First-principles data

Formula, Symmetry, System, measured, Method, Remark, Result
rhombohedral Ba2NiZn, R3m, -, -, DFT (PBEsol), -, elastic-constant Debye temperature TD 123.9 K
VCr3, Fm-3m, -, -, DFT (PBEsol), without LO-TO splitting, highest-frequency Γ mode without LO–TO splitting 333 1/cm
B19′ NiTi, -, -, volume 13.64 Å³/atom (diffraction), PET-OMAD-S (machine-learned potential), -, volume per atom 13.3 A^3/atom
InAl4Sb3As2, I-4m2, -, -, DFT (PBEsol), -, lowest zone-centre optic mode frequency (negative when imaginary) 47.48 1/cm
tetragonal AgCuHgSnTe4, I-4, at 4 GPa, -, DFT (r2SCAN), -, theoretical band gap 0.00 eV
Na2SrGeBr6, R3, -, -, r2SCAN+rVV10+SOC, doubtful, direction-averaged hole mass mh (harmonic mean) 2.469 m0
Ru2CuAl3, P4/mmm, -, -, hybrid DFT (HSE06), -, compression modulus 179 GPa
tetragonal Fe2CoPtNi2, P4mm, -, -, DFT (r2SCAN), -, D(E) averaged from about 0.2 eV below to about 0.2 eV above EF 0.769 states/eV per atom; spin polarization near the Fermi level -62.15 %; largest single-site spin moment (m_max) 3.047 μB